Task: estimate the Hartree-Fock result for the sodium cadmium bromide Na2CdBr4 [Cmmm, orthorhombic] ([001] axis strained uniaxially by -1.5%).
Answer: calculated smallest direct gap 11.13 eV

Q: What does HSE06+D3 give for CH6F6N3As [R-3m, rhombohedral]?
A: The calculated smallest direct gap is 5.309 eV.

Task: estimate the HSE06 result for Ga4As3Sb [P-4m2].
Answer: calculated smallest direct gap 0.991 eV
In the lab, GaAs0.75Sb0.25 (alloy, F-43m) shows a band gap of 1.08 eV (film, 300 K, photoemission).

Task: estimate the SCAN0 result for TlPbGeO3F [P-6m2, hexagonal] (at p = 15 GPa).
Answer: calculated smallest direct gap 4.473 eV

Task: estimate the HSE06 result for RbClF [I4/mmm, tetragonal].
Answer: calculated smallest direct gap 4.814 eV

Q: What does HSE06 give for RbAlAsH [P63mc] (on the lattice of RbAlPH)?
A: The calculated smallest direct gap is 3.157 eV, the shear modulus (Hill average) is 26.82 GPa, the Young's modulus (Hill average) is 67.88 GPa, the elastic constant C11 is 97.99 GPa, the elastic constant C12 is 43.90 GPa and the elastic constant C13 is 25.27 GPa.

Q: What does HSE06 give for the cesium palladium mercury chloride Cs2PdHg2Cl8 [C2/m, monoclinic]?
A: The calculated smallest direct gap is 3.429 eV and the hole mass (harmonic mean over directions) is 2.361 m_e.

Q: What does HSE06 give for Pb2CdS2Se [Imm2, orthorhombic]?
A: The calculated smallest direct gap is 1.605 eV and the hole mass (harmonic mean over directions) is 0.253 m_e.

Q: What does HSE06 give for orthorhombic-I ZrO2 [Pbca, orthorhombic] (+4.5% [010]/[001] shear strain)?
A: The calculated smallest direct gap is 5.505 eV.
Experimentally, unstrained ZrO2 (monoclinic, P21/c) has a smallest direct gap of 5.3 eV (electron energy loss spectroscopy).

Q: What does HSEsol give for the silver indium aluminum selenide Ag3InAl2Se6 [I-42d, tetragonal]?
A: The calculated smallest direct gap is 1.679 eV.

Task: estimate the DD-r2SCANH result for C14H12O8S4 [P-1, triclinic] ([001] axis strained uniaxially by +0.5%).
Answer: calculated smallest direct gap 2.773 eV

Task: estimate the LDA result for Cd2SSe [P3m1].
Answer: calculated smallest direct gap 0.491 eV